Calculated properties

Q: What does r²SCAN give for Hf4CN (space group I41md)?
A: The shear modulus is 106 GPa and the E-modulus is 268 GPa.

Task: estimate the r²SCAN result for ThSnPo (space group I4/mmm).
Answer: bulk modulus B0 69 GPa

Task: estimate the r²SCAN result for tetragonal Gd2Hg (space group I4/mmm).
Answer: mass density 9.98 g/cm^3, energy relative to competing phases -49 meV atom⁻¹, E_coh per atom 3.25 eV atom⁻¹ and density of states at the Fermi level 0.59 per eV per atom

Q: What does r²SCAN give for orthorhombic Hf2Zr3In3 (space group Immm)?
A: The magnetic moment per atom is 0.00 μB/atom.

Q: What does HSE06 give for tetragonal RaCaTi2O6 (space group P4/mmm)?
A: The Nv*K* (electrons, HSE06) is 4.1, the me* (HSE06, lightest direction) is 0.71 mₑ, the HSE06 electron effective mass along the heaviest direction is 0.73 mₑ, the HSE06 minimum direct CB1–CB2 splitting near the CBM is 0.00 eV, the assured electron Fermi-surface complexity factor Nv*K* at the HSE06 level is 4.1 and the assured electron DOS mass mde calculated with the HSE06 hybrid functional is 1.83 mₑ.

Q: What does HSE06 give for colquiriite LiCaAlF6?
A: The calculated band gap is 10.31 eV.
As measured, LiCaAlF6 (P-31c) has a band gap of 12.65 eV (single crystal, synchrotron VUV reflection and luminescence excitation spectra).

Task: estimate the r²SCAN+rVV10 result for hexagonal HfMo31S64 (space group P-6m2).
Answer: mass density 4.97 g/cm^3, energy relative to competing phases 17 meV atom⁻¹ and E_coh per atom 5.06 eV atom⁻¹

Task: estimate the an optimally tuned hybrid with spin-orbit coupling result for Y2SiO4(CO3) (space group P-1).
Answer: calculated band gap 8.45 eV